GGA-PBE run on orthorhombic ordered Sn0.5Si0.5O2 (space group Cmmm), +1.5% biaxial (010) strain at constant perpendicular cell length finished: hole mass (harmonic mean over directions) = 1.428 m_e
LDA run on R8 Si (space group R-3) finished: energy relative to the lonsdaleite structure = 123.4 meV/atom
MS2 run on orthorhombic vanadium tantalum germanide VTaGe2 (space group Pmm2) (remark: doubtful: it includes the strain energy of another functional's geometry) finished: formation energy = -0.23 eV/atom
PET-OMAD-S+D3(BJ) (machine-learned potential) run on orthorhombic ordered SrTi0.5Hf0.5O3 (space group Amm2), +2% biaxial (001) strain at constant perpendicular cell length finished: energy relative to the unstrained cell = 11.86 meV/atom, mean in-plane stress, positive in tension = 7.145 GPa
r²SCAN run on tetragonal K5Sr2Bi3 intermetallic (space group I4/mmm) finished: electron effective mass = 0.13 m_e
GGA-PBEsol run on YInGa4Al2N8 (space group Pm), +1.2% uniaxial strain along [100] finished: electron effective mass = 0.19 m_e
GGA-PBEsol run on SnSi4 (space group R3m), +1.5% biaxial strain in the (0001) plane finished: energy relative to the unstrained cell = 5.083 meV/atom, mean in-plane stress, positive in tension = 2.404 GPa
r²SCAN run on orthorhombic titanium tungsten silicide Ti3WSi8 (space group Amm2) finished: density = 5.298 g/cm³, mean distance to the nearest neighbour = 2.457 Å, lattice constant a = 6.922 Å, lattice constant b = 3.517 Å, lattice constant c = 14.21 Å, mean distance from the Si site to its 12 nearest neighbours = 2.814 Å
r²SCAN run on cubic scandium bromide ScBr2 (space group Fm-3m) finished: formation energy = -1.52 eV/atom
PET-MAD-S 1.6 (machine-learned potential) run on K5AgTe3 (space group P-62m) finished: elastic constant C44 = 0.68 GPa, Poisson's ratio (Hill average) = 0.376
GGA-PBEsol run on monoclinic yttrium scandium nitride YScN2 (space group C2/m), C2/m ordering finished: volume = 12.8 Å³/atom
HSE run on 3C-carborundum (space group F-43m), uniaxially strained by +1.5% along [110] finished: calculated smallest direct gap = 5.621 eV [lab value: unstrained SiC (3C, F-43m): smallest direct gap = 6.0 eV (298 K)]
GGA-PBEsol run on orthorhombic magnesium zinc mercury telluride MgZnHgTe3 (space group Imm2), under biaxial strain of -1% in the (001) plane finished: hole mass (harmonic mean over directions) = 0.178 m_e, energy relative to the unstrained cell = 0.984 meV/atom, mean in-plane stress, positive in tension = -0.465 GPa
GGA-PBEsol run on orthorhombic ordered Ge0.375Si0.625 (space group Pmm2), +4.5% biaxial (001) strain at constant perpendicular cell length finished: lowest optical phonon at the zone centre (negative if imaginary) = 97.78 cm⁻¹
GGA-PBE run on SiSe2 (space group P3121) finished: volume = 26.5 Å³/atom [lab value: SiSe2 (Ibam): volume = 28.25 Å³/atom (diffraction)]
PBE+D3(BJ) run on trigonal ordered ReSe1.25Te0.75 (space group P3m1) finished: volume = 20.9 Å³/atom
r²SCAN run on tetragonal potassium zinc oxide K2Zn6O7 (space group P4_2/mnm), under biaxial strain of +1.5% in the (100) plane finished: electron effective mass = 0.26 m_e
GGA-PBE run on HAlO2, ultrathin sheet, uniaxial strain εyy = -1.2%, y in-plane and ⊥ shortest lattice vector finished: electron affinity = 1.45 eV
SCAN run on cubic CaTiO3 (space group Pm-3m) finished: calculated smallest direct gap = 2.776 eV [lab value: CaTiO3 (orthorhombic perovskite, Pnma): smallest direct gap = 3.5 eV (Gamma-Gamma, approximate)]
r²SCAN run on tetragonal strontium zirconium niobium oxide Sr2ZrNbO6 (space group P4/mmm) finished: volume = 13.7 Å³/atom
r²SCAN run on C15 ZrMo2, under biaxial strain of +1.6% in the (001) plane finished: volume = 18.5 Å³/atom [lab value: unstrained ZrMo2 (Fd-3m): volume = 18.20 Å³/atom (diffraction)]
GGA-PBEsol run on rhombohedral hafnium germanate (space group R-3m) finished: volume = 25.1 Å³/atom [lab value: HfGeO4 (I41/a): volume = 10.34 Å³/atom (diffraction)]
MACE-MPA-0 (machine-learned potential) run on cubic yttrium lutetium nickel antimonide YLu3Ni4Sb4 (space group P-43m) finished: volume = 20.7 Å³/atom
GGA-PBE run on gray antimony (Sb), under biaxial strain of +2% in the (0001) plane (remark: without LO-TO splitting) finished: highest zone-center phonon = 137 cm-1 [lab value: unstrained Sb (rhombohedral beta-phase (grey arsenic type), R-3m): highest zone-centre phonon = 149.2 cm⁻¹ (Raman spectroscopy)]